Computed values

1. CuPt-ordered In0.5Al0.5P, cell parameters taken from InGaP2: GGA-PBEsol theoretical direct gap E_g,dir 1.556 eV [experiment: In0.5Al0.5P (alloy, F-43m): smallest direct gap 2.69 eV (film, 5 K)]